First-principles data

[HISS] Pd2Mg3Ca2 (C2/m): V/N = 23.4 Å^3/atom
[r2SCAN] Al3AgCu2O6 (C2/m): V/N = 10.3 Å^3/atom
[CHGNet 0.3.0 (machine-learned potential)] Mg2CdS3 (Cc): V/N = 24.2 Å^3/atom
[TPSS] D019 Ir3W: V/N = 14.5 Å^3/atom [lab value: volume 14.35 Å³/atom (diffraction)]
[PBEsol] Ni5Co (P4/mmm), uniaxially strained by -1.6% along [110]: V/N = 10.3 Å^3/atom
[WC] SnSi2Ge3 (I-4m2), +2% uniaxial strain along [001]: V/N = 23.8 Å^3/atom
[r2SCAN] Ir2LaGeSi (I4mm): V/N = 18.2 Å^3/atom
[LDA] lithium niobite (LiNbO2): V/N = 9.2 Å^3/atom [lab value: volume 9.66 Å³/atom (diffraction)]